First-principles data

formula; symmetry; system; method; result; experiment
CdLa3O; Pm-3m; -1% uniaxial strain along [110]; r2SCAN; lowest optical phonon at the zone centre (negative if imaginary) 62.51 cm⁻¹; -
delafossite CuInO2; R-3m; +1.2% shear strain between [11-20] and [1-100]; HSE06; calculated band gap 1.7 eV; -
MgSc3O; Pm-3m; -; HSE12; calculated band gap 0.0 eV; -
Y2GaSi2; Immm; -; LDA; volume 19 Å³ per atom; -
delta′-Ti2N; -; -3% biaxial strain in the (100) plane; GFN1-xTB (tight binding); lowest optical phonon at the zone centre (negative if imaginary) 196.1 cm⁻¹; -
magnesium zinc cadmium telluride MgZnCd2Te4; Cm; -3% biaxial strain in the (010) plane; r2SCAN; static permittivity 10; -
3R-MoSe2; R3m; -; PET-MAD-S 1.6+D3(BJ) (machine-learned potential); volume 21 Å³ per atom; -
yttrium nickel antimonide YNiSb; F-43m; -; LDA; volume 20 Å³ per atom; volume = 20.96 Å³/atom (diffraction)